In experiments on bulk Sb2Te3 (tetradymite, R-3m), the band gap is 0.3 eV (298 K). According to HSE06 hybrid DFT, a freestanding sheet of Sb$_{2}$Te$_{3}$ (No. 166) (3-layer-thick film) has a calculated band gap of 0.43 eV. According to PET-OMat-S (machine-learned potential), a neutral missing P atom in GaP (No. 166) (28-site supercell, μ_Ga at the Ga-rich limit) has a formation energy of 1.78 eV. According to DFT (PBEsol), YLa(11$\bar{2}$0) surface (No. 187) (9.0-Å-thick slab) has a density of states within about 0.2 eV of the Fermi level of 1.851 states/eV per atom. According to PET-OMat-S (machine-learned potential), a neutral missing Mg atom (site 3 of 3) in ordered Mg$_{0.875}$Zn$_{0.125}$O (No. 65) (32-atom simulation cell, with respect to the elemental phases) has a formation energy of 7.42 eV. At the r2SCAN meta-GGA level, AgPt (P4/mmm) shows a volume of 16.2 Å³/atom. At the DFT-LDA level, HgCdSTe(11$\bar{2}$0) surface (No. 160) (4.4-Å-thick slab) shows an electron affinity of 3.83 eV. At the DFT (PBE) level, a neutral missing Bi atom (10-fold site) in Bi$_{2}$Pt$_{2}$LaLu (No. 160) (24-atom simulation cell, with respect to the elemental phases) shows a formation energy of 2.65 eV. At the r2SCAN meta-GGA level, a neutral S vacancy (site 1 of 2) in a sheet of W4S3O5 (36-atom cell, from the pure elements) shows a formation energy of 2.64 eV. At the DFT (PBEsol) level, Sc$_{4}$GaInN$_{6}$ (No. 8) shows a mean distance from Sc to its 4 nearest neighbours of 2.136 Å. According to DFT (PBE), ordered Ta$_{0.25}$Nb$_{0.75}$Bi (No. 5) has a density of 11.60 g/cm³, a mean distance to the nearest neighbour of 2.883 Å, a lattice constant a of 5.435 Å, a lattice constant b of 12.56 Å, a lattice constant c of 5.436 Å and a β of the conventional cell of 90.28 °. According to DFT (PBEsol), Cd$_{2}$BaSb$_{2}$(10$\bar{1}$1) surface (No. 164) (3.7-Å-thick slab) has a surface energy of 0.40 J/m2. At the DFT (PBEsol) level, Ni2GaSb (Pmn21) shows a volume of 14.7 Å³/atom. According to r2SCAN meta-GGA, a sheet of WSSe (P-3m1) (1 layer) (remark: doubtful) has an electron affinity of 4.00 eV. According to MACE-MPA-0 (machine-learned potential), the (001) surface of SrRuO3 (Pnma) (11.2 Å film) has a surface energy of 1.14 J/m2. At the DFT (PBE) level, a neutral missing Co atom in NiPtCoFe (No. 123) (32-atom simulation cell, with respect to the elemental phases) shows a formation energy of 1.80 eV. According to DFT (PBE), IrLaP (No. 109) (remark: doubtful: it includes the strain energy of another functional's geometry) has a formation energy of -1.18 eV/atom. At the DFT (PBE) level, ordered Si$_{0.75}$Ge$_{0.25}$C (No. 215) shows a density of 3.902 g/cm³, a mean distance to the nearest neighbour of 1.912 Å, a lattice constant a of 4.435 Å, a mean distance from Si to its 4 nearest neighbours of 1.903 Å and a mean distance from Ge to its 4 nearest neighbours of 1.975 Å. Experiment gives Mo0.25W0.75S2 (R3m) an optical gap of 1.9 eV (nanostructure, 1 layer, 295 K, reflectance contrast). At the r2SCAN+D3(BJ) level, a freestanding sheet of ordered Mo$_{0.25}$W$_{0.75}$S$_{2}$ (No. 160) (2-layer-thick film) shows a calculated band gap of 1.41 eV. According to DFT (PBE), In on the Mo site (site 3 of 3) in Mo$_{3}$TiN$_{2}$ (No. 44) (with 16.7% indium) has a density of states within about 0.4 eV of the Fermi level of 0.579 states/eV per atom. According to DFT (PBEsol), the (110) surface of PdFe3 (Fm-3m) (4.1 Å film) has a work function of 4.75 eV. According to PBE+D3, a neutral Hg vacancy in LiHg (R-3m) (32-atom cell) has a density of states within about 0.4 eV of the Fermi level of 0.333 states/eV per atom. According to rVV10, a freestanding sheet of CdAgSb$_{3}$ (No. 107) (2-layer-thick film) (remark: doubtful) has a work function of 4.79 eV. At the r2SCAN meta-GGA level, wurtzite MgTe(10$\bar{1}$0) surface (4.0-Å-thick slab) (remark: doubtful: it includes the strain energy of another functional's geometry) shows a surface energy of 0.30 J/m2. At the DFT (PBEsol) level, InLi$_{4}$Na$_{2}$Sb(10$\bar{1}$0) surface (No. 166) (5.6-Å-thick slab) shows a mean distance to the nearest neighbour of 2.825 Å, a distance between the film's outermost nuclei of 6.103 Å and a shortest distance between two atoms of 2.601 Å. At the SevenNet-l3i5 (machine-learned potential) level, Ga on the Zn site in ordered Cd$_{0.75}$Zn$_{0.25}$Te (No. 215) (1 out of 4) shows a substitution energy of 0.27 eV. According to DFT (PBE), Pb$_{2}$Cs$_{2}$IBr$_{5}$ (No. 139) (remark: doubtful: the cell and its end members may not have kept one structure) has an energy of mixing from CsPbBr3 and CsPbI3 in the Pm-3m structure of 3.230 meV/atom. According to DFT (PBEsol), Ta on the W site in W$_{2}$B (No. 140) (1 out of 16) has a density of states within about 0.4 eV of the Fermi level of 0.524 states/eV per atom. In experiments on CdTe (F-43m), the longitudinal speed of sound is 3.08 km/s, the transverse speed of sound is 1.7 km/s (zincblende, 300 K) and the Debye temperature is 163 K (zinc blende, from elastic constants). According to CHGNet 0.3.0+D3(BJ) (machine-learned potential), CdTe has a longitudinal speed of sound in a polycrystal of 2.443 km/s, a transverse speed of sound in a polycrystal of 0.564 km/s and an elastic Debye temperature of 58.82 K. According to PET-MAD-S 1.6 (machine-learned potential), ordered HgSe$_{0.4}$Te$_{0.6}$ (No. 160) has an elastic constant C44 of 9.59 GPa. At the HSE06@PBE level, B$_{2}$NP(11$\bar{2}$0) surface (No. 160) (7.2-Å-thick slab) shows an electron affinity of 4.37 eV. At the DFT (PBEsol) level, rock-salt LiCl(110) surface (7.2-Å-thick slab) shows an electron affinity of 1.61 eV. At the DFT-LDA level, ordered Ga$_{0.8}$Al$_{0.2}$P(11$\bar{2}$0) surface (No. 160) (7.6-Å-thick slab) shows an electron affinity of 4.50 eV.